Computed values

When ZrCrNi4 [F-43m] is calculated with MS1 (remark: not the ground state), the mean density of states in a window of roughly ±0.4 eV centred on E_F is 0.817 states/eV per atom, the spin polarization ratio near the Fermi energy is 0.96 % and the largest atomic spin magnetic moment is 3.504 μ_B. We ran HSE06+D3(BJ) on TiPtSe3Te [P3m1] and found that its mean density of states in a window of roughly ±0.4 eV centred on E_F is 0.270 states/eV per atom. We ran DFT-PBEsol on V substituting for Cu in T′-La2CuO4 [I4/mmm] (1 in 5) and found that its mean density of states in a window of roughly ±0.4 eV centred on E_F is 0.135 states/eV per atom, its spin polarization ratio near the Fermi energy is 7.91 %, its net spin magnetisation per cell is 0.980 μ_B and its largest atomic spin magnetic moment is 0.612 μ_B. When tetragonal ordered Fe₂CoSn₀.₅Si₀.₅ [P-4m2] is calculated with DFT-HSE06, the mean density of states in a window of roughly ±0.4 eV centred on E_F is 0.318 states/eV per atom, the spin polarization ratio near the Fermi energy is -23.68 % and the largest atomic spin magnetic moment is 3.280 μ_B. When Zr3Nb2Ge3 [P63/mcm] is calculated with DFT-PBEsol, the mean density of states in a window of roughly ±0.4 eV centred on E_F is 0.601 states/eV per atom. When an indium-on-niobium substitution in tetragonal NbRh [P4/mmm] (In doping level: 25%) is calculated with DFT (LDA), the mean density of states in a window of roughly ±0.4 eV centred on E_F is 0.780 states/eV per atom. We ran DFT-r2SCAN on trigonal Ca₂LaSe₃ [P-3m1] and found that its mean density of states in a window of roughly ±0.4 eV centred on E_F is 0.291 states/eV per atom. When double perovskite Ba₂FeWO₆ [Fm-3m] is calculated with DFT-PBEsol, the mean density of states in a window of roughly ±0.4 eV centred on E_F is 0.260 states/eV per atom, the spin polarization ratio near the Fermi energy is -99.68 % and the largest atomic spin magnetic moment is 3.651 μ_B. In the lab, Ba2FeWO6 (I4/m) shows an ordered moment of 3.49 μB (for Fe, 10 K, neutron powder diffraction).